HSEsol predicts that the (101) surface of V8W [I4/mmm] (film thickness 8.5 Å) has a computed band gap of 0.00 eV.
HISS predicts that the (100) surface of Ba2PbF6 [Immm] (film thickness 8.6 Å) has a computed band gap of 6.77 eV.
DFT (r2SCAN) predicts that Y9ZnGa2 [Cmmm] has a computed band gap of 0.00 eV.
hybrid DFT (HSE06) predicts that ordered ZrCuSi0.75Ge0.25As [I-42m] has a computed band gap of 0.00 eV.
HSE06+D3 gives LaFCl2 [Cmcm] a computed band gap of 6.03 eV.
hybrid DFT (HSE06) predicts that a film, in (11-20) orientation, of InAu2SbBi2 (slab thickness of about 9 Å, surface indexed in the ordered cell) has a computed band gap of 0.00 eV.
hybrid DFT (HSE06) gives the (010) surface of RbHg2InTe4 [I222] (8.8 Å film) a computed band gap of 2.68 eV.
HSEsol predicts that the (100) surface of CdZn4S5 [Imm2] (3.8 Å film) has a computed band gap of 3.70 eV. As measured, CdZn4S5 (alloy, F-43m) has a band gap of 3.25 eV (film, 190 nm, optical absorption).